{"compound": "Fe3As", "space_group": "P63/mmc", "method": "mBEEF", "net magnetic moment μ [μ_B/atom]": 1.89}
{"compound": "Fe2Co2PtNi (10-10) surface", "space_group": "#164", "system": "7.0 Å film", "method": "HSEsol", "remark": "doubtful: the cells may differ in a second way, such as a distortion that only some of them made, so their differences needn't come from the stated change", "net magnetic moment μ [μ_B/atom]": 1.88}
{"compound": "L12 CrPt3 (111) surface", "space_group": "#221", "system": "8.9 Å film", "method": "r²SCAN", "net magnetic moment μ [μ_B/atom]": 0.85}
{"compound": "Ba6Ru2N6O", "space_group": "#148", "method": "r²SCAN", "net magnetic moment μ [μ_B/atom]": 0.14}
{"compound": "Ti2CoGa3 (10-10) surface", "space_group": "#194", "system": "8.7 Å film", "method": "HSE06", "net magnetic moment μ [μ_B/atom]": 0.60}
{"compound": "PbS2", "system": "(010) film, about 10 Å thick, with Mn for the outermost Pb", "method": "PBEsol", "net magnetic moment μ [μ_B/atom]": 1.07}
{"compound": "Mg4CeNdSi4", "space_group": "#139", "method": "PBEsol", "net magnetic moment μ [μ_B/atom]": 0.40}
{"compound": "LaNiO6I (11-20) surface", "space_group": "#149", "system": "7.8 Å film", "method": "HSE12s", "net magnetic moment μ [μ_B/atom]": 0.07}
{"compound": "GdScGe", "space_group": "#139", "measured": "saturation moment per atom 2.333 μB (approximate)", "method": "v2-sregTM", "net magnetic moment μ [μ_B/atom]": 2.63}
{"compound": "TmH3", "space_group": "#194", "method": "PBEsol", "net magnetic moment μ [μ_B/atom]": 0.43}
{"compound": "YURh4B4C2", "space_group": "#65", "method": "MGGAC", "net magnetic moment μ [μ_B/atom]": 0.18}
{"compound": "V2MoGe6 (001) surface", "space_group": "#21", "system": "13.2 Å film", "method": "PBEsol", "net magnetic moment μ [μ_B/atom]": 0.16}
{"compound": "Co3Pd2Ni3", "space_group": "R3m", "system": "(11-20) surface, 6.4 Å film", "method": "PBEsol", "net magnetic moment μ [μ_B/atom]": 1.03}
{"compound": "BaMn2PAs (100) surface", "space_group": "#107", "system": "3.8 Å film", "method": "PBEsol", "net magnetic moment μ [μ_B/atom]": 1.11}
{"compound": "Co3NiCu3 (010) surface", "space_group": "#44", "system": "5.2 Å film", "method": "r²SCAN", "net magnetic moment μ [μ_B/atom]": 0.95}
{"compound": "Mn2Co4Ga2C", "space_group": "I4/mmm", "system": "(101) surface, 16.8 Å film", "method": "HSE06", "remark": "doubtful: the cells may be in different spin or electronic states, so their differences needn't come from the stated change", "net magnetic moment μ [μ_B/atom]": 1.28}